Simulation summary

triclinic SrZr7VO16 (P1, no. 1) by r2SCAN0 (remark: the magnetic order is undecided) => net moment 0.12 μB per atom
ZrSnO3 (Amm2) by r2SCAN+rVV10 => density 5.96 g/cm³, energy above competing phases 193 meV/atom, cohesive energy 6.27 eV/atom
monoclinic Bi2Si2O7 (C2/m, no. 12), (010) surface plane by DFT-r2SCAN => semilocal ionisation energy 5.56 eV, semilocal electron affinity 2.81 eV
rhombohedral Ca3CoMnO6 (R-3c, no. 167) by DFT-HSE06 => calculated band gap 3.70 eV [measured: Ca3CoMnO6 (R-3c): band gap 1.73 eV (film, UV-visible absorption)]
orthorhombic Al2CS (Pna21, no. 33) by DFT-r2SCAN => shear modulus 73 GPa, Young's modulus 183 GPa
forsterite (Mg2SiO4) (Pnma), neutral Si vacancy, Si-rich by DFT-r2SCAN => defect formation energy 13.72 eV
CaAuBi (F-43m) by r2SCAN+rVV10 => density 9.15 g/cm³, energy above competing phases -94 meV/atom, cohesive energy 3.65 eV/atom, states at Fermi level 0.09 per eV per atom
spinel MgCr2O4 by r2SCAN+rVV10 => shear modulus 73 GPa, Young's modulus 194 GPa
orthorhombic AgInSnS4 (Imma, no. 74) by DFT-r2SCAN => shear modulus 24 GPa, Young's modulus 65 GPa
hexagonal TaNi6Al (P63/mmc, no. 194) by revTPSS => net moment 0.00 μB per atom
orthorhombic MgCdSeS (Pmn21, no. 31) by DFT-HSE06 => calculated band gap 2.41 eV
orthorhombic PbGeS2 (Pmc21, no. 26), anion: S by HSE06+D3 => energy of hydrolysis to H2S 0.25 eV per H₂O
tetragonal CaAg6Ga2 (P4/mmm, no. 123), (102) surface plane by DFT-r2SCAN => adsorption energy of whole NH3 in r2SCAN -0.87 eV
B-site ordered inverse spinel NiFe2O4 (P4122, no. 91) by r2SCAN+rVV10 => bulk modulus 203 GPa [measured: NiFe2O4 (Fd-3m): bulk modulus 198.2 GPa]
orthorhombic Hg2BeTe3 (Cmc21, no. 36), (100) surface plane by band alignment in G0W0 (on r2SCAN's bands) => ionisation energy by G0W0 5.77 eV, electron affinity by G0W0 at the most stable face 4.43 eV
orthorhombic RaGd2O4 (Pnma, no. 62), (001) surface plane, no spin by DFT-r2SCAN => ionization potential 4.39 eV
Mg2TiIr3 (P-3m1) by DFT-r2SCAN => density 12.75 g/cm³, energy above competing phases 23 meV/atom, cohesive energy 5.61 eV/atom, states at Fermi level 0.35 per eV per atom
X1-La2SiO5 by DFT-r2SCAN => depth of the self-trapped hole's level 1.66 eV, hole self-trapping energy 0.655 eV
orthorhombic CdSbP (I212121, no. 24) by QSGW => least direct gap by QSGW 1.66 eV
chalcopyrite CuGaTe2, temperature: 300, carriers: holes, doping: 19 by phonons at Γ and the response to a field (r2SCAN+rVV10) => static permittivity, as AMSET was given it 13.3, polar phonon's effective energy 25 meV
Zr2InN (P63/mmc) by r2SCAN+rVV10 => density 7.46 g/cm³, energy above competing phases -15 meV/atom, cohesive energy 6.12 eV/atom, states at Fermi level 0.40 per eV per atom [measured: density 7.53 g/cm³ (theoretical density from lattice parameters)]
rhombohedral Mg2GaSbO6 (R3, no. 146) by DFT-HSE06 => calculated band gap 4.43 eV
monoclinic Pb2O3 (P21/c, no. 14), compare: mixture by DFT (LDA) => calculated band gap in LDA 1.12 eV
cubic KTaO3 by DFT (LDA) => net moment 0.00 μB per atom